{"formula": "cubic inverse perovskite Ca3GeO", "case": "(001) plane strained biaxially by +3%", "xc": "DFT-HSE06", "calculated minimum direct band gap [eV]": 0.295, "lab value": "Ca3GeO (Imma): optical gap 0.8 eV (from a Tauc plot for a direct gap, at room temperature, by diffuse reflectance, on a pressed powder)"}